compound  space group  system  functional  remark  result  measured
orthorhombic tantala  No. 65  -  CHGNet 0.3.0 (machine-learned potential)  without LO-TO splitting  highest Γ-point phonon frequency 793 cm-1  -
hexagonal LaZn5  No. 191  (0001)-plane biaxial strain: -1.6%  PBEsol  -  average volume per atom 17.0 Å3/atom  unstrained LaZn5 (P6/mmm): volume = 18.36 Å³/atom (296 K, diffraction)
monoclinic Ge4Ni3Ru  No. 6  -  SevenNet-0 (machine-learned potential)  doubtful: it relaxed to a cell whose proportions differ from the given one's by over 8%  lowest optical phonon frequency at Γ (imaginary shown as negative) 73.49 cm-1  -
copper monotelluride  -  2D sheet  HSE03  doubtful: this k-mesh is coarse for a metal  work function 4.72 eV  -